Simulation summary

| Formula | Symmetry | System | Theory | Result | observed |
|---|---|---|---|---|---|
| Sc2SbBi | No. 194 | at a pressure of 2 GPa | DFT (r2SCAN) | lattice constant a 4.167 Å; lattice constant c 13.71 Å; density 6.778 g/cm³; mean distance to the nearest neighbour 2.933 Å; shortest distance from Bi to its first shell of neighbours 2.996 Å; longest distance from Bi to its first shell of neighbours 2.996 Å | - |
| Ti2ZnGe3 | No. 38 | under biaxial strain of +2% in the (100) plane | DFT (r2SCAN) | lattice constant a 3.616 Å; lattice constant b 3.745 Å; lattice constant c 14.25 Å; density 6.523 g/cm³; mean distance to the nearest neighbour 2.623 Å; shortest distance from Ti to its first shell of neighbours 2.630 Å | - |
| cubic spinel Zn2GeO4 | Fd-3m | - | DFT (r2SCAN) | lattice constant a 8.329 Å; density 6.148 g/cm³; mean distance to the nearest neighbour 1.872 Å; mean distance from Ge to its 4 nearest neighbours 1.783 Å | Zn2GeO4 (hexagonal, R-3): density 4.82 g/cm³ |
| SnGe2Sb2Te6 | No. 160 | at a pressure of 6 GPa | r²SCAN+rVV10 | lattice constant a 4.128 Å; lattice constant c 60.42 Å; density 7.112 g/cm³; mean distance to the nearest neighbour 2.884 Å; shortest distance from Ge to its first shell of neighbours 2.756 Å; longest distance from Ge to its first shell of neighbours 2.757 Å | - |
| Nb6Pt3CuNi2 | C2/m | at 20 GPa | DFT (r2SCAN) | lattice constant a 9.533 Å; lattice constant b 5.355 Å; lattice constant c 6.653 Å; density 12.95 g/cm³; mean distance to the nearest neighbour 2.670 Å; shortest distance from Ni to its first shell of neighbours 2.665 Å | - |
| SrGa4O7 | No. 15 | uniaxial [010] strain of +1.5% | DFT (r2SCAN) | lattice constant a 13.42 Å; lattice constant b 9.352 Å; lattice constant c 5.694 Å; density 4.623 g/cm³; mean distance to the nearest neighbour 1.881 Å; shortest distance from Ga to its first shell of neighbours 1.803 Å | SrGa4O7 (C2/c): a = 13.462, b = 9.22, c = 5.708 Å (powder XRD, on the paper's own axes) |
| CuAlBr4 | I-4 | - | DFT (r2SCAN) | lattice constant a 5.799 Å; lattice constant c 10.56 Å; density 3.834 g/cm³; mean distance to the nearest neighbour 2.344 Å; mean distance from Cu to its 4 nearest neighbours 2.454 Å | - |
| AuInTe2 | No. 1 | under biaxial strain of +0.8% in the (001) plane | DFT (r2SCAN) | lattice constant a 4.736 Å; lattice constant b 7.492 Å; lattice constant c 7.553 Å; density 7.153 g/cm³; mean distance to the nearest neighbour 2.692 Å; shortest distance from In to its first shell of neighbours 2.826 Å | - |
| BaSr3S4 | No. 123 | - | DFT (r2SCAN) | lattice constant a 4.353 Å; lattice constant c 12.28 Å; density 3.770 g/cm³; mean distance to the nearest neighbour 3.019 Å | - |
| MgYCuAs2 | No. 8 | - | DFT (r2SCAN) | lattice constant a 7.194 Å; lattice constant b 4.156 Å; lattice constant c 6.878 Å; density 5.275 g/cm³; mean distance to the nearest neighbour 2.601 Å; mean distance from As to its 7 nearest neighbours 2.729 Å | - |
| AlBNP | No. 26 | under biaxial strain of +1.5% in the (100) plane | DFT (r2SCAN) | lattice constant a 3.200 Å; lattice constant b 5.799 Å; lattice constant c 5.095 Å; density 2.907 g/cm³; mean distance to the nearest neighbour 1.789 Å; shortest distance from Al to its first shell of neighbours 1.915 Å | - |
| rhombohedral perovskite BiAlO3 | - | - | DFT (r2SCAN) | lattice constant a 5.369 Å; lattice constant c 13.33 Å; density 8.504 g/cm³; mean distance to the nearest neighbour 1.961 Å; mean distance from Bi to its 6 nearest neighbours 2.414 Å | a = 5.375, c = 13.391 Å (powder), density 8.201 g/cm³ (perovskite, from unit-cell volume) |
| TiPd2Zn3 | No. 99 | - | DFT (r2SCAN) | lattice constant a 3.183 Å; lattice constant c 8.597 Å; density 8.711 g/cm³; mean distance to the nearest neighbour 2.650 Å | - |
| InGa5P5Sb | P3m1 | +2.4% biaxial strain in the (0001) plane | DFT (r2SCAN) | lattice constant a 4.069 Å; lattice constant c 19.57 Å; density 4.381 g/cm³; mean distance to the nearest neighbour 2.416 Å; shortest distance from In to its first shell of neighbours 2.523 Å; longest distance from In to its first shell of neighbours 2.565 Å | - |
| Pd4Au | No. 71 | under biaxial strain of +0.5% in the (010) plane | DFT (r2SCAN) | lattice constant a 2.821 Å; lattice constant b 3.885 Å; lattice constant c 14.10 Å; density 13.38 g/cm³; mean distance to the nearest neighbour 2.769 Å; shortest distance from Pd to its first shell of neighbours 2.760 Å | - |
| Zr6WPt | No. 139 | uniaxial [110] strain of -2.4% | DFT (r2SCAN) | lattice constant a 4.663 Å; lattice constant c 15.15 Å; density 9.339 g/cm³; mean distance to the nearest neighbour 2.920 Å; shortest distance from Zr to its first shell of neighbours 2.869 Å; longest distance from Zr to its first shell of neighbours 3.905 Å | - |